First-principles data

At the r²SCAN+D3(BJ) level, monoclinic C4H8N2OS (No. 14) (at 2 GPa) shows an atomic volume of 8.4 Å3/atom. Experiment gives C4H8N2OS (P21/c) at ambient pressure a volume of 10.29 Å³/atom (298 K, diffraction).
At the DFT-PBEsol level, tetragonal Ge2LaPt2 (No. 139) shows an atomic volume of 19.2 Å3/atom.
According to PET-OMAD-S (machine-learned potential), rock-salt OSr ((110) biaxial strain, ε = +1%) has an atomic volume of 17.0 Å3/atom. When unstrained OSr (Fm-3m) is measured, the volume is 17.01 Å³/atom (diffraction).
At the DFT-PBEsol level, orthorhombic Ga2STe2 (No. 44) ((100) biaxial strain, ε = +1.5%) shows an atomic volume of 28.7 Å3/atom.
At the GAM level, HfRuRhIn (P-43m) shows an atomic volume of 17.0 Å3/atom.
At the WC level, tetragonal Au2Hf (No. 139) shows an atomic volume of 18.0 Å3/atom.
At the DFT-r2SCAN level, monoclinic F3Mn (No. 15) (parallel spins) shows an atomic volume of 13.4 Å3/atom. Experiment gives F3Mn (C2/c) a volume of 12.55 Å³/atom (diffraction).
At the DFT-PBEsol level, D019 Mn3Sn shows an atomic volume of 13.2 Å3/atom. Experiment gives it a volume of 15.77 Å³/atom (diffraction).
According to PET-OMAD-S (machine-learned potential), tetragonal Rh8V (No. 139) (at 9 GPa) has an atomic volume of 13.0 Å3/atom.
At the DFT-HSE06 level, tetragonal Ni2Si2Zr (No. 139) ((001) biaxial strain, ε = +1%) shows an atomic volume of 13.6 Å3/atom. As measured, unstrained Ni2Si2Zr (I4/mmm) has a volume of 13.61 Å³/atom (diffraction).
At the vdW-DF3-opt2 level, Pt3Al (Pm-3m) (-1.6% biaxial strain in the (110) plane) shows an atomic volume of 14.6 Å3/atom.
At the SevenNet-l3i5 (machine-learned potential) level, Ag3Au5Al6 (Amm2) (at 5 GPa) shows an atomic volume of 16.3 Å3/atom.
At the DFT-r2SCAN level, hexagonal N2NbSc (No. 194) shows an atomic volume of 10.8 Å3/atom.
At the DFT-r2SCAN level, orthorhombic InMoN2 (No. 25) shows an atomic volume of 14.3 Å3/atom.
According to DFT-PBEsol, Al4SnSiSe2 (I-4) has an atomic volume of 24.9 Å3/atom.
According to DFT-r2SCAN, orthorhombic Ba3MoN3 (No. 63) has an atomic volume of 22.4 Å3/atom.